Simulation summary

[r2SCAN+rVV10] SnGeO3 (R-3): hole effective mass in the heaviest direction = 0.65 m0, energy separation to the next band at the valence band maximum = 2.45 eV, minimum energy separation to the next conduction band for states near the CBM = 1.14 eV, minimum splitting between the top two valence bands near the VBM = 2.28 eV
[DFT-r2SCAN] CsLiAl₂Sb₂ (P3m1): hole effective mass in the heaviest direction = 1.04 m0, DOS effective mass md* for holes = 0.81 m0, energy separation to the next band at the valence band maximum = 0.87 eV, minimum splitting between the top two valence bands near the VBM = 0.76 eV
[DFT-r2SCAN] ZrNiAl5 (P4/mmm): electrical resistivity due to phonon scattering at 300 K in the direction of highest conductivity, calculated with r²SCAN = 14.68 μΩ cm, ratio of the largest to the smallest principal resistivity calculated with r2SCAN = 2.18, ρph(77 K) from Ziman's formula with r2SCAN = 2.01 μΩ cm, temperature coefficient of resistivity (TCR) due to electron-phonon scattering at 300 K, calculated with r2SCAN = 0.38 % per K, r2SCAN Drude scattering time τ at 300 K = 11.9 fs, unscreened plasma frequency ωp from the r²SCAN functional = 4.80 eV
[DD-r2SCANH] scandium orthoaluminate (ScAlO₃) (R3c): computed electronic band gap = 7.87 eV
[DFT-r2SCAN] Tl4BaV2O8 (I41/a): density = 6.90 g/cc, energy relative to the most stable decomposition products = 34 meV/atom, atomization energy per atom = 4.90 eV/atom
[DFT-r2SCAN] Cu3Ga4AsSe6 (R3): density = 5.50 g/cc, energy relative to the most stable decomposition products = -2 meV/atom, atomization energy per atom = 3.49 eV/atom
[DFT-PBEsol] SrAl₂H₂ (P3̄m1): mean atomic volume = 16.0 Å^3/atom; vs observed: volume = 16.75 Å³/atom (diffraction)
[DFT-HSE06] barium tellurite (BaTeO₃) (P2₁/m): computed electronic band gap = 3.89 eV; vs observed: optical gap = 3.8 eV (from a Tauc plot for direct transitions, at an unstated temperature, by diffuse reflectance, on a powder)
[DFT-r2SCAN] Sr₃O₂(O₂) (C2/m): density = 4.83 g/cc, energy relative to the most stable decomposition products = 36 meV/atom
[DFT-HSE06] c-sodium tetraselenophosphate: computed electronic band gap = 2.09 eV
[DFT-PBEsol] Sr₂ScVO₆ (C2/m): ion-clamped dielectric constant = 6.48, frequency of the softest optical mode at the Brillouin-zone center = 40 cm⁻¹, highest zone-centre vibrational frequency including the LO shift = 801 cm⁻¹, mean polar phonon frequency = 108 cm⁻¹
[DFT-r2SCAN] ZrGa₂Al (I4/mmm): mean atomic volume = 17.1 Å^3/atom
[DFT-HSE06] Cs₂YF₅ (P4/mmm): computed minimum vertical gap between the valence and conduction bands = 8.21 eV
[DFT-r2SCAN] YSn (Pnma): density = 5.66 g/cc, atomization energy per atom = 4.47 eV/atom, N(EF) = 0.316 per eV per atom
[r2SCAN+rVV10] Ba₃Ag₂Te₄ (Cm): density = 5.78 g/cc, energy relative to the most stable decomposition products = 28 meV/atom, atomization energy per atom = 3.98 eV/atom
[r2SCAN+rVV10] Ba₂ZnO₂I₂ (C2/m): mean atomic volume = 27.2 Å^3/atom